DFT results

formula & space group & functional & V/N [Å3/atom] & experiment \\
\hline
LaOBr (lanthanum oxybromide) & P4/nmm & LDA & 20.0 & volume = 21.31 Å³/atom (diffraction) \\
Nb₂C (niobium subcarbide) & Pnma & HSE & 13.8 & - \\
Ba₃InS₄Cl & I4/mcm & HSE06+D3 & 26.8 & volume = 27.93 Å³/atom (296 K, diffraction) \\
Cr3Si & Pm-3n & r²SCAN & 11.5 & volume = 11.81 Å³/atom (diffraction) \\